Simulation summary

Pb5SnSe6 [P2/m], Ag substituting for Pb (site 3 of 3), 1 in 10 | PBE | substitution energy 1.4 eV
(010) PtPdGe<sub>2</sub> surface [Pmn2<sub>1</sub>, no. 31], 11.4 Å thick layer | r²SCAN (remark: doubtful: it includes the strain energy of another functional's geometry) | surface energy 1.4 J/m²
CdZnSSe [P3m1] | PBE | calculated widest gap near the Fermi level 0.596 eV | calculated gap between filled and empty levels 0.596 eV [experimental value: Cd0.5Zn0.5S0.5Se0.5 (wurtzite, P63mc): band gap = 2.43 eV (film, 300 K, optical transmission)]
In<sub>2</sub>AlGaP<sub>2</sub>As<sub>2</sub> [Fmm2, no. 42] | optB88-vdW | energy of formation -0.3 eV per atom
Al3NP2 [P3m1], neutral Li interstitial, 24-atom cell | PBEsol | calculated gap between filled and empty levels 0.000 eV
(100) Co<sub>3</sub>Pd<sub>4</sub> surface [C2/m, no. 12], 5.2 Å thick layer | EAM (force field) | surface energy 1.8 J/m²
Mo<sub>2</sub>S<sub>3</sub>Se [Cm, no. 8] | HSE06@PBE | calculated band gap 1.3 eV [experimental value: Mo2S3Se (alloy, P63/mmc): optical gap = 1.79 eV (1 layer, photoluminescence)]
(11-20) SnGe<sub>2</sub>Se<sub>2</sub>Te surface [P3m1, no. 156], 8.3 Å thick layer | optB88-vdW | ionization potential 5.1 eV
ScInN2 [R-3m], (11-20) surface, 8.2 Å film | r2SCAN+D3(BJ) | ionization potential 4.0 eV
Cd5HgS3Te3 [P3m1], I substituting for Te (site 2 of 3), 1 in 9 | PBEsol | substitution energy 0.0 eV
Sb<sub>4</sub>AsTe<sub>4</sub>Br, neutral Te vacancy (site 1 of 4) in a sheet, 20-site supercell | r²SCAN (remark: doubtful) | ionization potential 5.5 eV
HgZn<sub>3</sub>S<sub>2</sub>Se<sub>2</sub> [Amm2, no. 38] | PBEsol | lattice constant a 3.978 Å | lattice constant b 7.935 Å | lattice constant c 11.29 Å | density 5.766 g/cm³ | mean distance to the nearest neighbour 2.390 Å | mean distance from Zn to its 4 nearest neighbours 2.403 Å
Si<sub>2</sub>GeN<sub>4</sub> [Imma, no. 74], neutral Si vacancy (4-fold site), 28 atoms per supercell, pure elements as reference | r2SCAN+D3(BJ)-ATM | defect formation energy 10.3 eV
alpha-GeSe, 2D sheet, 3 layers thick | rev-vdW-DF2 | ionization potential 4.7 eV [experimental value: GeSe (orthorhombic (GeS-type, Pnma)): ionisation energy = 5.47 eV (photoemission)]
hexagonal NbSi<sub>2</sub> | PBE | energy of formation -0.6 eV per atom [experimental value: formation enthalpy = -32.1 kcal/mol (298 K)]
Th<sub>2</sub>SiGeO<sub>8</sub> [I-4m2, no. 119] | revTPSS | volume 14 Å³ per atom
(100) ε-Au<sub>3</sub>In surface, 9.4 Å thick layer | LDA | mean distance to the nearest neighbour 2.883 Å | distance between the film's outermost nuclei 7.424 Å | shortest distance between two atoms 2.864 Å
(11-20) AlB2-type NbB<sub>2</sub> surface [P6/mmm, no. 191], 10.8 Å thick layer | LDA | calculated band gap 0.0 eV [experimental value: bulk NbB2 (AlB2 type, P6/mmm): band gap = 0 eV (a metal, no gap)]
(001) KSbSe<sub>2</sub> surface [P2/c, no. 13], 6.3 Å thick layer | LDA | electron affinity 4.1 eV
CrFe<sub>4</sub>B<sub>2</sub>Si [I4/mcm, no. 140] | LDA (remark: doubtful: it includes the strain energy of another functional's geometry) | energy of formation -0.4 eV per atom
MoSeTe [P-6m2], Bi substituting for Te, 1 in 8 | r2SCAN+D3(BJ) | substitution energy 1.4 eV
Ag<sub>2</sub>TaNbO<sub>6</sub> [R3, no. 146] | WC | volume 12 Å³ per atom
CsRbS<sub>3</sub> [Cmc2<sub>1</sub>, no. 36] | PBEsol+D3 | energy of formation -1.2 eV per atom
ferroelectric LiNbO<sub>3</sub> [R3c, no. 161] | HSE06@PBE | calculated band gap 5.5 eV [experimental value: optical gap = 3.91 eV (UV absorption edge at an absorption coefficient of 20 cm-1)]